Calculated properties

As measured, Bi2O2Se (I4/mmm) has a formation enthalpy of -438 kJ/mol (give or take 0.035, at 298 K, from decomposition pressures). MACE-MPA-0 (machine-learned potential) gives Bi2O2Se (C2/c) a ΔE_f of -1.00 eV/atom. DFT-r2SCAN predicts that Zn6Ru (Fm-3m, cubic) has a lattice parameter a of 7.469 Å.